First-principles data

Ge₂S₅Sb₂, nanosheet, bilayer, parallel stacking, S above subsurface S / PBE0@PBE / calculated E_g^dir 1.347 eV
orthorhombic S₂Si / DFT (LDA) / average electron effective mass 0.89 m0
ZrSSe, sheet, two layers, parallel, Se over Zr / DFT (LDA) (remark: doubtful) / ionization potential (IP) 5.8 eV
In₂SSe, nanosheet, bilayer, 0° twist, Se at the hollow site / HSE06@PBE / calculated E_g^dir 1.853 eV
GeMoSi (Cmmm) / DFT-PBE / DOS within ~0.4 eV of E_F 0.197 states/eV per atom
Br₂Cd, nanosheet, 2L, θ = 180°, Br atop Br / DFT-HSE06 / calculated E_g^dir 4.327 eV
α-NiS / PET-OMat-S (machine-learned potential) / average volume per atom 13 Å³/atom [experimental value: volume 13.60 Å³/atom (diffraction)]
CdF₂, nanosheet, bilayer, one layer rotated by 180°, F directly above Cd / PBE+D3(BJ) (remark: doubtful) / electron affinity 5.2 eV